At the PBEsol level, BeZnGe2As4 (space group I-4) shows a calculated smallest direct gap of 0.759 eV.

In the lab, unstrained Pt3Ag (Pm-3m) shows a volume of 14.83 Å³/atom (diffraction). At the HSEsol level, L12 Pt3Ag (space group Pm-3m) (+1.6% uniaxial strain along [001]) shows a volume of 15.2 Å³/atom.

According to AM05, Au6BSn2 (space group Fm-3m) has a density of states within about 0.2 eV of the Fermi level of 0.314 states/eV per atom.

At the PBEsol level, MnPtO4 (space group I4_1md) shows a volume of 9.9 Å³/atom.

According to SG4, CsIn4I5 (space group I4/m) (remark: doubtful: it includes the strain energy of another functional's geometry) has an energy of formation of -0.64 eV/atom.

At the PBEsol level, YbRu2Si2 (space group I4/mmm) shows a volume of 16.2 Å³/atom.

According to PET-MAD-S 1.6 (machine-learned potential), Ti8Pd (space group I4/mmm) has a lowest optical phonon at the zone centre (negative if imaginary) of -113.0 cm⁻¹.

According to PBEsol, CdAu5Al (space group P4/mmm) has an energy of formation of -0.22 eV/atom.

At the HSE06 level, Cd3SSe2 (space group P3m1) shows a volume of 27.8 Å³/atom.

In experiments on Hf3N4 (cubic (c-Hf3N4), I-43d), the band gap is 1.8 eV. According to LDA, Hf3N4 (hafnium(IV) nitride) (space group C2/m) has a calculated smallest direct gap of 0.880 eV.

According to HSE06, cubic zirconium nitride (+3% (111) biaxial strain) has a density of states within about 0.2 eV of the Fermi level of 0.276 states/eV per atom and a mean Fermi velocity of 11.85 10⁵ m/s.

At the TM level, MnP-type palladium monosilicide (-1% (001) biaxial strain) shows a density of states within about 0.2 eV of the Fermi level of 0.295 states/eV per atom, an energy relative to the unstrained cell of 1.872 meV/atom and a mean in-plane stress, positive in tension of -2.169 GPa.

At the r2SCAN level, CsAgBr2 (space group R-3m) shows a mean electron mass of 0.32 m_e.

According to r2SCAN, B4PAsSb2 (space group I-42m) has a mean electron mass of 0.31 m_e.

Measurements on unstrained Si (diamond, Fd-3m) find a highest zone-centre phonon of 520.2 cm⁻¹ (single crystal, 298 K, Raman scattering). At the BEEF-vdW level, open-framework Si (Si24) (space group Cmcm) (-1.6% uniaxial strain along [010]) (remark: without LO-TO splitting) shows a top optical phonon of 536 cm-1.

According to PET-MAD-S 1.6 (machine-learned potential), Ta2MoN3 (space group R32) (-1% strain applied along the [0001] axis) has a lowest optical phonon at the zone centre (negative if imaginary) of 187.0 cm⁻¹.

At the r2SCAN-L level, SrLaCuIn (space group F-43m) shows a volume of 29.2 Å³/atom.

According to PBEsol, FeB2O4 (space group C2/c) (remark: not the ground state) has a net moment of 0.57 μB/atom.

At the SevenNet-0 (machine-learned potential) level, BeMn3Te4 (space group P3m1) (remark: not the ground state) shows an energy of formation of -0.15 eV/atom.

At the Stillinger-Weber (force field) level, zinc-blende CdTe (space group F-43m) (+3% uniaxial strain along [110]) shows an energy relative to the unstrained cell of 4.948 meV/atom and a uniaxial stress, positive in tension of 1.552 GPa.

At the LDA level, NbNiPt (space group C2/c) (+4.5% (001) biaxial strain) shows a density of states within about 0.2 eV of the Fermi level of 0.736 states/eV per atom.

At the PET-OMat-S+D3(BJ) (machine-learned potential) level, Cd2Sn2BiAs3 (space group C2) shows a shear modulus (Hill average) of 17.51 GPa, a Young's modulus (Hill average) of 46.01 GPa, a Poisson's ratio (Hill average) of 0.314, a longitudinal speed of sound in a polycrystal of 3.252 km/s, a transverse speed of sound in a polycrystal of 1.694 km/s and an elastic Debye temperature of 180.7 K.

At the PBEsol level, Cs2K2ZnSb2 (space group R-3m) shows a volume of 45.6 Å³/atom.

At the LDA level, MgHf3N (space group Pm-3m) shows a calculated band gap of 0.00 eV.